First-principles data

The (11-20) surface of SrZn₂As₂ in P-3m1, #164 (thickness t = 4.3 Å) was studied in PBE, where its E_surf equals 0.50 J/m². Within PBEsol, GdTh₂Fe₉ in R3m, #160 is found to have a ΔHf of -0.04 eV atom⁻¹. Within PBEsol, the (11-20) surface of CoNiSi₄ in R-3m, #166 (thickness t = 3.8 Å) is found to have an E_surf of 1.74 J/m². Within PBEsol, the (10-10) surface of Zr₃CN₂ in P-3m1, #164 (thickness t = 5.6 Å) is found to have an average nearest-neighbour interatomic distance of 2.079 angstrom, a film thickness (nucleus to nucleus) of 4.231 angstrom and a smallest interatomic separation of 2.031 angstrom. Within PBE, the (100) surface of η2-AlCu (thickness t = 10.8 Å) is found to have a N(E) within ~0.2 eV of EF of 0.297 states/eV per atom. Within PBE, the (110) surface of hafnium silicate in F-43m, #216 (thickness t = 11.7 Å) is found to have an EA of 4.74 eV. Within LDA, the (010) surface of Na₂Au₂PbGe in Cm, #8 (thickness t = 9.3 Å) (remark: doubtful: it includes the strain energy of another functional's geometry) is found to have an E_surf of 0.77 J/m². FeNiB2 in Pmn21 was studied in PET-OMat-S (machine-learned potential), where its mean atomic volume equals 7.9 A^3/atom. Within PBE, Hf substituting for Ta in TiTaAl2 in Pmmm (1 in 8) (remark: doubtful: it includes the strain energy of another functional's geometry) is found to have an energy of substitution of -0.24 eV. TaWTe₄ in P-6m2, #187 was studied in optB88-vdW, where its ΔHf equals -0.13 eV atom⁻¹. The (001) surface of rock-salt scandium nitride (thickness t = 11.2 Å) was studied in PBEsol, where its average nearest-neighbour interatomic distance equals 2.188 angstrom, its film thickness (nucleus to nucleus) equals 8.846 angstrom and its smallest interatomic separation equals 2.166 angstrom. A substitutional tin impurity at the aluminum site (Sn(Al)) (site 5 of 5) in InAl₅N₆ in Cm, #8 (substitution level 1/15) was studied in r2SCAN, where its energy of substitution equals 5.41 eV. Li3Al2GaO6 in C2/m was studied in PBEsol, where its smallest interatomic separation equals 1.924 angstrom. Within PBEsol, MnFe3 in Cmmm (remark: without LO-TO splitting) is found to have a top zone-centre optical mode of 334 cm^-1. Within PBEsol, neutral hydrogen at an interstitial site (Hᵢ) in KMgP in Cmme, #67 (-4.5% biaxial epitaxial strain on (110) (ordered-phase indexing), 24-atom simulation cell) is found to have a largest local spin magnetic moment μ_spin of 0.139 Bohr magnetons. Within HSE06@PBE, the (100) surface of monoclinic GaAlO₃ (thickness t = 17.5 Å) is found to have an EA of 3.16 eV. A substitutional iridium impurity at the iron site (Ir(Fe)) in ferroselite (iron diselenide) (substitution level 1/8) was studied in PBEsol (remark: doubtful), where its net spin magnetic moment per cell equals 0.997 Bohr magnetons and its largest local spin magnetic moment μ_spin equals 0.194 Bohr magnetons. A neutral aluminum-on-phosphorus antisite (Al(P)) (site 2 of 2) in ordered AlP₀.₅Sb₀.₃₇₅As₀.₁₂₅ in R3m, #160 (32 atoms/cell) was studied in PBEsol (remark: doubtful: the moment doesn't fit the electron count, so bands are partly filled on this k-mesh), where its theoretical electronic gap between occupied and empty levels equals 0.000 eV. Within Stillinger-Weber (force field), ordered Cd₀.₆Hg₀.₂Zn₀.₂Te in R3m, #160 is found to have a frequency of the lowest Γ-point optical mode (negative values denote imaginary frequencies) of 25.94 cm^-1. The (0001) surface of MnFe₂Ni₉ in P-3m1, #164 (thickness t = 12.1 Å) was studied in PBEsol, where its average nearest-neighbour interatomic distance equals 2.444 angstrom, its film thickness (nucleus to nucleus) equals 10.05 angstrom and its smallest interatomic separation equals 2.425 angstrom. A 2D sheet of ordered Sn₀.₅Ge₀.₅Sb₂Se₄ in C2/m, #12 (2L) was studied in LDA (remark: doubtful: it includes the strain energy of another functional's geometry), where its cleavage energy equals 0.22 J/m². A substitutional bismuth impurity at the tellurium site (Bi(Te)) in cadmium telluride in P3m1, #156 (substitution level 1/18) was studied in HSE06, where its theoretical widest gap in the density of states around EF equals 0.876 eV, its theoretical electronic gap between occupied and empty levels equals 0.158 eV and its largest local spin magnetic moment μ_spin equals 0.235 Bohr magnetons. Experiment gives undoped CdTe (phase not stated) a band gap of 1.5 eV (unstressed). A neutral vacancy on the tantalum sublattice (V(Ta)) (3-fold site) in ordered Ta₀.₅Nb₀.₅N in Cm, #8 (vs. pure elements, 24 atoms/cell) was studied in PBEsol (remark: doubtful: it includes the strain energy of another functional's geometry), where its formation energy equals 4.82 eV. Within PBEsol, the (100) surface of HfZrTi₄N₆ in C2/m, #12 (thickness t = 4.6 Å) is found to have an average nearest-neighbour interatomic distance of 2.102 angstrom, a film thickness (nucleus to nucleus) of 3.090 angstrom and a smallest interatomic separation of 2.041 angstrom. Within PBE, a neutral vacancy on the lithium sublattice (V(Li)) (14-fold site) in Li₃YBi₂ in P-3m1, #164 (vs. pure elements, 36 atoms/cell) is found to have a formation energy of 0.77 eV. Within HSE06, ordered Hf₀.₅Zr₀.₅O₂ in I-4m2, #119 is found to have a theoretical Eg of 5.77 eV. Within PBEsol, ordered Al₂.₅Ga₀.₅N₂P in P31m, #157 is found to have an a of 5.837 angstrom and a lattice parameter c of 5.463 angstrom. A substitutional boron impurity at the carbon site (B(C)) (site 1 of 4) in 8H-silicon carbide (3.12% B substitution) was studied in PBE, where its theoretical widest gap in the density of states around EF equals 1.097 eV and its theoretical electronic gap between occupied and empty levels equals 0.000 eV. When undoped SiC (8-layer polytype, P63mc) is measured, the band gap is 2.8 eV (optical). Within HSEsol, a neutral O vacancy in cubic Sc2O3 in Ia-3 (40-atom cell) is found to have a theoretical widest gap in the density of states around EF of 3.715 eV and a theoretical electronic gap between occupied and empty levels of 1.792 eV. In experiments on undoped Sc2O3 (cubic, Ia-3), the band gap is 6.0 eV. The (001) surface of fcc platinum (thickness t = 17.9 Å) was studied in PBE, where its E_surf equals 1.88 J/m². Experimentally, Pt (Fm-3m) has a mean surface energy of 2.28 J/m² (at the melting point). Within PBE, the (11-20) surface of In4GaP5 in R3m (8.3 Å film) is found to have an average nearest-neighbour interatomic distance of 2.496 angstrom, a film thickness (nucleus to nucleus) of 6.855 angstrom and a smallest interatomic separation of 2.344 angstrom. Within PBEsol, TaNbO₃ in Cm, #8 is found to have a ΔHf of -2.37 eV atom⁻¹.